Computed values

ordered In0.5Ga0.5N (P-4m2, tetragonal) by PBEsol -> unit-cell parameter a 3.335 Å, c-axis lattice parameter 4.777 Å, mass per unit volume 6.645 g/cm3, average distance from each atom to its closest neighbor 2.014 Å, minimum distance from Ga to its nearest neighbors 1.973 Å, maximum first-shell bond length around gallium 1.973 Å
wurtzite carborundum, +1.6% (11-20) biaxial strain by PBEsol -> unit-cell parameter a 3.109 Å, c-axis lattice parameter 5.128 Å, mass per unit volume 3.135 g/cm3, average distance from each atom to its closest neighbor 1.893 Å, minimum distance from Si to its nearest neighbors 1.893 Å, maximum first-shell bond length around silicon 1.922 Å [lab value: unstrained SiC (2H (wurtzite), P63mc): a = 3.08, c = 5.05 Å; unstrained SiC (α (2H), P63mc): density = 3.18 g/cm³ (single crystal, whiskers)]
caesium silver antimony chloride double perovskite, +3.6% (111) biaxial strain by r²SCAN -> unit-cell parameter a 10.83 Å, mass per unit volume 3.719 g/cm3, average distance from each atom to its closest neighbor 2.888 Å, minimum distance from Ag to its nearest neighbors 2.747 Å, maximum first-shell bond length around silver 2.747 Å, εzz (z normal to the (111) plane) -3.661 % [lab value: unstrained Cs2AgSbCl6 (Fm-3m): a = 10.713 Å (powder X-ray diffraction)]
zinc-blende ZnSe (F-43m), at 2 GPa by PBEsol -> unit-cell parameter a 5.577 Å, mass per unit volume 5.527 g/cm3, average distance from each atom to its closest neighbor 2.415 Å, minimum distance from Zn to its nearest neighbors 2.415 Å, maximum first-shell bond length around zinc 2.415 Å, change in cell volume -2.768 % [lab value: ZnSe (cubic, F-43m) at ambient pressure: a = 5.667 Å, density = 5.26 g/cm³]
AlB2-type molybdenum diboride by PBEsol -> unit-cell parameter a 3.015 Å, c-axis lattice parameter 3.282 Å, mass per unit volume 7.556 g/cm3, average distance from each atom to its closest neighbor 1.958 Å, average distance from Mo to its 12 nearest neighbors 2.392 Å [lab value: a = 3.039, c = 3.055 Å (diffraction), density = 7.78 g/cm³ (hexagonal, theoretical density)]
stishovite (silicon(IV) oxide) (P42/mnm, tetragonal) by PBEsol -> unit-cell parameter a 4.194 Å, c-axis lattice parameter 2.683 Å, mass per unit volume 4.228 g/cm3, average distance from each atom to its closest neighbor 1.768 Å, minimum distance from Si to its nearest neighbors 1.768 Å, maximum first-shell bond length around silicon 1.814 Å [lab value: a = 4.178 Å (stishovite, 296 K, X-ray diffraction), density = 4.28 g/cm³ (stishovite, ambient conditions)]
elemental lithium (Li) (Fm-3m, cubic) by PBEsol -> unit-cell parameter a 4.320 Å, mass per unit volume 0.572 g/cm3, average distance from each atom to its closest neighbor 3.055 Å, average distance from Li to its 12 nearest neighbors 3.055 Å [lab value: a = 4.41 Å (fcc (A1), 79 K, formed by deformation at 80 K), density = 0.5445 g/cm³ (ccp, 78 K)]
Li-Ir compound LiIr (P-6m2, hexagonal) by PBEsol -> unit-cell parameter a 2.639 Å, c-axis lattice parameter 4.364 Å, mass per unit volume 12.57 g/cm3, average distance from each atom to its closest neighbor 2.639 Å [lab value: a = 2.649, c = 4.397 Å (diffraction)]
diamond cubic elemental tin by r²SCAN -> unit-cell parameter a 6.566 Å, mass per unit volume 5.570 g/cm3, average distance from each atom to its closest neighbor 2.843 Å, minimum distance from Sn to its nearest neighbors 2.843 Å, maximum first-shell bond length around tin 2.843 Å [lab value: a = 6.491 Å (diamond cubic, phase stable below 13.2 C), density = 5.75 g/cm³ (gray tin)]
trilithium antimonide (Li3Sb) (Fm-3m, cubic) by r²SCAN -> unit-cell parameter a 6.532 Å, mass per unit volume 3.398 g/cm3, average distance from each atom to its closest neighbor 2.828 Å [lab value: a = 6.572 Å (powder), density = 3.34 g/cm³ (β, BiF3 type, X-ray density)]
hexagonal close-packed elemental thallium, under an applied pressure of 1 GPa by r²SCAN -> unit-cell parameter a 3.529 Å, c-axis lattice parameter 5.444 Å, mass per unit volume 11.56 g/cm3, average distance from each atom to its closest neighbor 3.400 Å, minimum distance from Tl to its nearest neighbors 3.400 Å, maximum first-shell bond length around thallium 3.529 Å [lab value: Tl (P63/mmc) at ambient pressure: a = 3.457, c = 5.525 Å (293 K); Tl (hexagonal, P63/mmc) at ambient pressure: density = 11.8 g/cm³ (single crystal, 300 K)]
NaCl-type stannous selenide by PBEsol -> unit-cell parameter a 5.941 Å, mass per unit volume 6.263 g/cm3, average distance from each atom to its closest neighbor 2.970 Å, average distance from Sn to its 6 nearest neighbors 2.970 Å [lab value: a = 6.02 Å (cF8); SnSe (Pnma): density = 6.13 g/cm³]
Y-Ga compound YGa2 (P6/mmm, hexagonal) by r²SCAN -> unit-cell parameter a 4.173 Å, c-axis lattice parameter 4.144 Å, mass per unit volume 6.069 g/cm3, average distance from each atom to its closest neighbor 2.665 Å, minimum distance from Ga to its nearest neighbors 2.409 Å, maximum first-shell bond length around gallium 2.409 Å [lab value: a = 4.217, c = 4.111 Å (AlB2 type)]
sodium yttrium sulfide (NaYS2) (R-3m, rhombohedral), under an applied pressure of 0.5 GPa by PBEsol -> unit-cell parameter a 3.924 Å, c-axis lattice parameter 19.65 Å, mass per unit volume 3.346 g/cm3, average distance from each atom to its closest neighbor 2.757 Å, minimum distance from Y to its nearest neighbors 2.717 Å, maximum first-shell bond length around yttrium 2.717 Å [lab value: NaYS2 (R-3m) at ambient pressure: a = 3.96, c = 19.867 Å (302 K, diffraction)]
LaAgSb2 (lanthanum silver antimonide) (P4/nmm, tetragonal) by PBEsol -> unit-cell parameter a 4.377 Å, c-axis lattice parameter 10.65 Å, mass per unit volume 7.981 g/cm3, average distance from each atom to its closest neighbor 3.004 Å [lab value: a = 4.391, c = 10.848 Å (tetragonal ZrCuSi2-type, powder XRD)]
rutile germanium(IV) oxide, -0.5% (001) biaxial strain by PBEsol -> unit-cell parameter a 4.399 Å, c-axis lattice parameter 2.892 Å, mass per unit volume 6.207 g/cm3, average distance from each atom to its closest neighbor 1.884 Å, minimum distance from O to its nearest neighbors 1.884 Å, maximum first-shell bond length around oxygen 1.904 Å [lab value: unstrained GeO2 (P42/mnm): a = 4.397, c = 2.863 Å (diffraction); unstrained GeO2 (tetragonal, P42/mnm): density = 6.239 g/cm³ (298 K)]
ordered Sn0.5Si0.5O2 (Cmmm, orthorhombic) by PBEsol -> unit-cell parameter a 6.271 Å, b 6.433 Å, c-axis lattice parameter 2.955 Å, mass per unit volume 5.873 g/cm3, average distance from each atom to its closest neighbor 1.836 Å
beta-LiPb (Pm-3m, cubic) by PBEsol -> unit-cell parameter a 3.510 Å, mass per unit volume 8.220 g/cm3, average distance from each atom to its closest neighbor 3.040 Å [lab value: a = 3.529 Å (β, CsCl type, high-temperature phase)]
löllingite-type ruthenium diarsenide, under an applied pressure of 6 GPa by PBEsol -> unit-cell parameter a 5.389 Å, b 6.119 Å, c-axis lattice parameter 2.925 Å, mass per unit volume 8.638 g/cm3, average distance from each atom to its closest neighbor 2.411 Å, minimum distance from As to its nearest neighbors 2.411 Å [lab value: RuAs2 (Pnnm): a = 5.428, b = 6.183, c = 2.969 Å (diffraction, on the paper's own axes); RuAs2 (loellingite, Pnnm) at ambient pressure: density = 8.364 g/cm³ (298 K)]
graphite (carbon) (P63/mmc, hexagonal), +0.5% (0001) biaxial strain by rev-vdW-DF2 -> unit-cell parameter a 2.481 Å, c-axis lattice parameter 6.626 Å, mass per unit volume 2.259 g/cm3, average distance from each atom to its closest neighbor 1.432 Å, minimum distance from C to its nearest neighbors 1.432 Å, maximum first-shell bond length around carbon 1.432 Å [lab value: unstrained C (graphite, P63/mmc): density = 2.27 g/cm³; unstrained C (hexagonal graphite, P63/mmc): a = 2.463, c = 6.712 Å (x-ray diffraction)]
indium monoantimonide-I by PBEsol -> unit-cell parameter a 6.521 Å, mass per unit volume 5.666 g/cm3, average distance from each atom to its closest neighbor 2.824 Å, minimum nearest-neighbour distance for In 2.824 Å [lab value: a = 6.479 Å (298 K), density = 5770 kg/m³ (cubic -43m)]
Mg-Ag-In compound MgAg2In (Fm-3m, cubic) by PBEsol -> unit-cell parameter a 6.641 Å, mass per unit volume 8.049 g/cm3, average distance from each atom to its closest neighbor 2.875 Å
zinc-blende boron monophosphide (F-43m, cubic), under uniaxial strain of +0.75% in the [111] direction by PBEsol -> unit-cell parameter a 4.527 Å, mass per unit volume 2.991 g/cm3, average distance from each atom to its closest neighbor 1.958 Å, minimum distance from P to its nearest neighbors 1.958 Å, maximum first-shell bond length around phosphorus 1.967 Å, strain averaged over the two transverse directions -0.068 % [lab value: unstrained BP (cubic, F-43m): density = 2.97 g/cm³ (theoretical density); unstrained BP (zincblende, F-43m): a = 4.538 Å (298 K)]
indium monoiodide (InI) (Cmcm, orthorhombic), under an applied pressure of 2 GPa by PBEsol -> unit-cell parameter a 4.640 Å, b 12.15 Å, c-axis lattice parameter 4.555 Å, mass per unit volume 6.251 g/cm3, average distance from each atom to its closest neighbor 3.158 Å, minimum distance from I to its nearest neighbors 3.158 Å [lab value: InI (Cmcm): a = 4.75, b = 12.76, c = 4.91 Å (diffraction, on the paper's own axes); InI (orthorhombic, Cmcm) at ambient pressure: density = 5.32 g/cm³ (298 K)]
rock-salt silver monochloride (Fm-3m, cubic), under an applied pressure of 4 GPa by PBEsol -> unit-cell parameter a 5.340 Å, mass per unit volume 6.250 g/cm3, average distance from each atom to its closest neighbor 2.670 Å, minimum distance from Ag to its nearest neighbors 2.670 Å, maximum first-shell bond length around silver 2.670 Å, change in cell volume -5.844 % [lab value: AgCl (Fm-3m) at ambient pressure: density = 5.56 g/cm³ (single crystal, 293 K); AgCl (sodium chloride structure, Fm-3m) at ambient pressure: a = 5.547 Å]
GaBP2 (P3m1, trigonal), +1.2% (0001) biaxial strain by PBEsol -> unit-cell parameter a 3.530 Å, c-axis lattice parameter 5.889 Å, mass per unit volume 3.723 g/cm3, average distance from each atom to its closest neighbor 2.084 Å, minimum distance from P to its nearest neighbors 1.976 Å, maximum first-shell bond length around phosphorus 2.336 Å
zinc-blende indium monophosphide, -1% (111) biaxial strain by PBEsol -> unit-cell parameter a 5.852 Å, mass per unit volume 4.833 g/cm3, average distance from each atom to its closest neighbor 2.531 Å, minimum distance from P to its nearest neighbors 2.531 Å, maximum first-shell bond length around phosphorus 2.542 Å, εzz (z normal to the (111) plane) 0.616 % [lab value: unstrained InP (cubic, F-43m): a = 5.869 Å, density = 4.79 g/cm³]
body-centered cubic elemental sodium by PBEsol -> unit-cell parameter a 4.171 Å, mass per unit volume 1.052 g/cm3, average distance from each atom to its closest neighbor 3.612 Å, minimum distance from Na to its nearest neighbors 3.612 Å, maximum first-shell bond length around sodium 3.612 Å [lab value: a = 4.24 Å (90 K), density = 970 kg/m³, or 0.97 g/cm³ (at STP)]
ordered Sc0.5In0.5N (P3m1, trigonal) by PBEsol -> unit-cell parameter a 3.533 Å, c-axis lattice parameter 5.459 Å, mass per unit volume 5.283 g/cm3, average distance from each atom to its closest neighbor 2.108 Å
LiZnP (F-43m), at 4 GPa by PBEsol -> unit-cell parameter a 5.579 Å, mass per unit volume 3.952 g/cm3, average distance from each atom to its closest neighbor 2.416 Å, minimum distance from Zn to its nearest neighbors 2.416 Å, maximum first-shell bond length around zinc 2.416 Å, change in cell volume -4.946 % [lab value: LiZnP (F-43m) at ambient pressure: a = 5.76 Å]
H-phase Ti2AlN, +2.4% (0001) biaxial strain by PBEsol -> unit-cell parameter a 3.036 Å, c-axis lattice parameter 13.34 Å, mass per unit volume 4.266 g/cm3, average distance from each atom to its closest neighbor 2.267 Å, minimum distance from Al to its nearest neighbors 2.821 Å, maximum first-shell bond length around aluminum 3.036 Å [lab value: unstrained Ti2AlN (H phase, P63/mmc): density = 4.29 g/cm³ (from X-ray lattice parameters); unstrained Ti2AlN (P63/mmc): a = 2.999, c = 13.65 Å]
H-phase Ti2CS, -2% (0001) biaxial strain by PBEsol -> unit-cell parameter a 3.102 Å, c-axis lattice parameter 11.28 Å, mass per unit volume 4.940 g/cm3, average distance from each atom to its closest neighbor 2.204 Å, minimum distance from S to its nearest neighbors 2.463 Å, maximum first-shell bond length around sulfur 2.463 Å [lab value: unstrained Ti2CS (MAX phase, P63/mmc): a = 3.21, c = 11.22 Å; unstrained Ti2CS (P63/mmc): density = 4.6 g/cm³ (polycrystal, spark plasma sintered)]